Hf₅S₅Se₃Te₂ (Cm), Te_Se⁰ (site 3 of 3), 30-atom host supercell by rVV10 => mean density of states in a window of roughly ±0.4 eV centred on EF 0.169 states/eV per atom
AlB2-type ZrB₂ (P6/mmm), Ga_Zr, sublattice concentration 1/8 by MS1 => mean density of states in a window of roughly ±0.4 eV centred on EF 0.104 states/eV per atom
VCu₅Al₂ (Pmmm), Va_Al⁰ (site 2 of 2), 32-atom host supercell by HSE03 => mean density of states in a window of roughly ±0.4 eV centred on EF 0.243 states/eV per atom, total magnetization of the cell 0.001 Bohr magnetons, maximum local spin moment 2.372 Bohr magnetons
HfNbCN (P3m1), neutral Hf vacancy (next to 6 N), 32-atom cell by HSEsol => mean density of states in a window of roughly ±0.4 eV centred on EF 0.271 states/eV per atom
NbPt9Ga2 (P4/mmm), Cd substituting for Ga, 1 in 4 by HSEsol => mean density of states in a window of roughly ±0.4 eV centred on EF 0.384 states/eV per atom
Zn2Ga (I4/mmm), Cd substituting for Ga, 1 in 9 by r2SCAN+SOC => mean density of states in a window of roughly ±0.4 eV centred on EF 0.227 states/eV per atom
CoIrPt₂Si₂ (P4̄m2) by HSE06 => mean density of states in a window of roughly ±0.4 eV centred on EF 0.368 states/eV per atom
LaPdSn (P31m), v_Pd⁰ (next to 3 La and 6 Sn), 27-atom host supercell by HSE06 => mean density of states in a window of roughly ±0.4 eV centred on EF 0.351 states/eV per atom
CoPd (P6̄m2) by PBEsol => mean density of states in a window of roughly ±0.4 eV centred on EF 1.112 states/eV per atom, spin polarization P close to the Fermi level -72.69 %, maximum local spin moment 1.895 Bohr magnetons, magnetocrystalline anisotropy energy (positive for an easy axis) 0.158 meV per atom, uniaxial magnetocrystalline anisotropy constant Ku (positive for easy axis) 1.982 MJ/m³, orbital magnetic moment of the most magnetic element 0.091 Bohr magnetons [lab value: CoPd (alloy, Fm-3m): ordered moment = 2 μB (for Co, neutron diffuse scattering)]
La₄SbTe₂Se (P2/m) by LDA => mean density of states in a window of roughly ±0.4 eV centred on EF 0.609 states/eV per atom
Y₈Si₃Te₃Se (R3̄m), Seᵢ⁰, 30-atom host supercell by HISS => mean density of states in a window of roughly ±0.4 eV centred on EF 0.263 states/eV per atom
HfSnPt₂Se₈ (C2/m), Hf_Pt⁰, 24-atom host supercell by HSE06 => mean density of states in a window of roughly ±0.4 eV centred on EF 0.108 states/eV per atom